{"compound": "WOCl2", "space_group": "Immm", "method": "r2SCAN+U+rVV10", "bulk modulus B [GPa]": 49}
{"compound": "SnOsNb", "space_group": "#216", "method": "r²SCAN", "shear modulus G [GPa]": 47, "elastic modulus (E) [GPa]": 129}
{"compound": "WNb₈Ti₇Al₆Li₈O₅₀", "space_group": "#1", "system": "no spin", "method": "r²SCAN", "density [g cm⁻³]": 4.09, "cohesive energy [eV atom⁻¹]": 6.28}
{"compound": "C11H9BN2F4", "space_group": "P1", "method": "r2SCAN+rVV10", "bulk modulus B [GPa]": 10}
{"compound": "CaTe", "space_group": "P63/mmc", "method": "r²SCAN", "ε∞": 4.55, "min ω_opt(Γ) [cm⁻¹]": 59, "frequency of the highest optical mode at the Γ point (LO–TO splitting included) [cm⁻¹]": 225}
{"compound": "WTe₃O₉", "space_group": "#173", "method": "r²SCAN", "electronic dielectric permittivity εel (r2SCAN meta-GGA)": 5.82}
{"compound": "Al₇YN₈", "space_group": "#8", "method": "r²SCAN", "electronic dielectric permittivity εel (r2SCAN meta-GGA)": 4.62}
{"compound": "Mg6AgZn3", "space_group": "P63mc", "method": "r²SCAN", "bulk modulus B [GPa]": 54}
{"compound": "Zn₂Ni₃Si", "space_group": "#194", "method": "a learned potential, on a structure that the potential relaxed and DFT didn't", "equilibrium volume V0 from ML force field relaxation only (no DFT relaxation) [Å^3/atom]": 12.00, "MLIP formation energy (MLIP-relaxed structure, no DFT relaxation) [eV atom⁻¹]": -0.338, "MLP-predicted formation energy with respect to competing phases for a structure relaxed by the MLP only, without DFT [meV per atom]": 59}
{"compound": "PdRhMg₄", "space_group": "#97", "method": "r²SCAN", "formation enthalpy [eV atom⁻¹]": -0.47}
{"compound": "ZrMg₂S₃", "space_group": "#164", "method": "r2SCAN+rVV10", "reflectance difference between polarizations at 1550 nm [points]": 70}
{"compound": "ScAsO3", "space_group": "R-3", "method": "r²SCAN", "net magnetization [μB/atom]": 0.00}
{"compound": "Ta₄AlGd₃O₁₂ (001)", "space_group": "#6", "method": "r²SCAN", "remark": "may be polar", "surface energy per unit area [J/m²]": 1.66}
{"compound": "Co", "space_group": "#225", "lab value": "volume = 11.13 Å³/atom (291 K, diffraction)", "method": "r²SCAN", "cell volume per atom [Å^3/atom]": 10.8}
{"compound": "Bi₂O₃", "space_group": "#61", "method": "GGA-PBEsol", "net magnetization [μB/atom]": 0.00}
{"compound": "SnHfO₄", "space_group": "#47", "method": "r²SCAN", "r2SCAN Boltzmann-transport lattice thermal conductivity κl along the best-conducting direction at 300 K [W m-1 K-1]": 37.16}
{"compound": "TlCuHfS3", "space_group": "Pnma", "method": "r²SCAN", "cell volume per atom [Å^3/atom]": 21.5}
{"compound": "ZnB₂Se₄", "space_group": "#82", "method": "r2SCAN+rVV10", "net magnetization [μB/atom]": 0.00}
{"compound": "Ti4NbC3N2", "space_group": "Immm", "method": "r²SCAN", "density [g cm⁻³]": 5.72, "formation energy ΔEcp relative to the most competing phases [meV per atom]": 8, "cohesive energy [eV atom⁻¹]": 7.08, "DOS at EF [per eV per atom]": 0.35}
{"compound": "Ta₂AcO₆", "space_group": "#65", "method": "r2SCAN+rVV10", "density [g cm⁻³]": 8.94, "cohesive energy [eV atom⁻¹]": 7.51, "DOS at EF [per eV per atom]": 0.22}
{"compound": "Bi₂Pb₄Te", "space_group": "#166", "method": "r²SCAN", "daylight transmittance at a film thickness of 10 nm [%]": 12, "LSPR quality factor −ε′/ε″ (λ = 350 nm)": 2.54, "optical reflectivity at a wavelength of 350 nm [%]": 80, "reflectance difference between polarizations at 350 nm [points]": 3}
{"compound": "TlTe3", "space_group": "Im-3m", "system": "(211) surface", "method": "r2SCAN+rVV10", "remark": "perhaps lowered by a distortion", "surface energy per unit area [J/m²]": 0.22}
{"compound": "Mg₃Te₂I₂", "space_group": "#31", "method": "r2SCAN, of the electrons alone, at long wavelengths", "optical birefringence": 0.024, "refr. index": 2.090}
{"compound": "Na14Cu7Ti5Sn2O28", "space_group": "P2/m", "method": "r2SCAN+U, with HSE06's ε∞", "static relative permittivity": 22.7}
{"compound": "CrB2", "space_group": "R-3m", "system": "(01-12) surface", "method": "r²SCAN", "surface energy per unit area [J/m²]": 2.79}
{"compound": "CuCa₂O₃", "space_group": "#71", "lab value": "band gap = 1.7 eV (electron spectroscopy)", "method": "r2SCAN+U", "theoretical VBM–CBM gap [eV]": 1.78}
{"compound": "ZrBr2", "space_group": "R-3m", "system": "temperature: 600, bands: hse06, carriers: electrons, doping: 19", "method": "perturbation theory (r2SCAN)", "AMSET input high-frequency relative permittivity": 9.6}
{"compound": "Pt₃LaB", "space_group": "#99", "method": "r²SCAN", "bulk modulus B [GPa]": 176}
{"compound": "AuCuSiSe₃", "space_group": "#9", "method": "r2SCAN+rVV10", "net magnetization [μB/atom]": 0.00}
{"compound": "Au₃Zn₂CuSi₂Te₈", "space_group": "#3", "method": "HSE", "theoretical VBM–CBM gap [eV]": 2.39}
{"compound": "Sr₂As", "space_group": "#166", "method": "optB86b-vdW", "cell volume per atom [Å^3/atom]": 43.0}
{"compound": "PbMgTe₂O₆", "space_group": "#19", "method": "r²SCAN", "density [g cm⁻³]": 5.90, "formation energy ΔEcp relative to the most competing phases [meV per atom]": 43, "cohesive energy [eV atom⁻¹]": 4.13}